Simulation summary

We ran r²SCAN on B3AsP2 in Cc, No. 9 and found that its E_f is -0.35 eV atom⁻¹.
When TlLa2BiO7 (thallium lanthanum bismuth oxide) in Imma, No. 74 is calculated with r²SCAN, the E_f is -2.26 eV atom⁻¹.
When TiW2Co9 intermetallic in R-3m, No. 166 is calculated with r²SCAN, the E_f is 0.02 eV atom⁻¹.
When Hf2Nb3BeGeSi2 in Pnma, No. 62 is calculated with PBEsol, the E_f is -0.72 eV atom⁻¹.
We ran HSE06 on Li2MgO2 (lithium magnesium oxide) in Pmma, No. 51 and found that its E_f is -2.17 eV atom⁻¹.
We ran HSE06 on alpha-lithium metaaluminate in R-3m, No. 166 and found that its E_f is -2.84 eV atom⁻¹. Experimentally, LiAlO2 (P41212) has a formation enthalpy of -1190 kJ/mol (298 K, Kubaschewski's thermochemical tables).
When Ta3Al3C in Fd-3m is calculated with r²SCAN, the E_f is -0.46 eV atom⁻¹.
When SrFe3(PO4)3 in Imma, No. 74 is calculated with r2SCAN+U, the E_f is -2.45 eV atom⁻¹.
We ran r²SCAN on ScTa28Sb4Se4 in P-42m, No. 111 and found that its E_f is -0.24 eV atom⁻¹.
We ran r²SCAN on BaNiO2 (barium nickel oxide) in Pnma, No. 62 and found that its E_f is -2.06 eV atom⁻¹.
When HoAsO4 in I41/amd is calculated with HSE06, the E_f is -2.51 eV atom⁻¹.
We ran r²SCAN on Hf8In2Al2N5 (hafnium indium aluminum nitride) in P-3m1, No. 164 and found that its E_f is -1.26 eV atom⁻¹.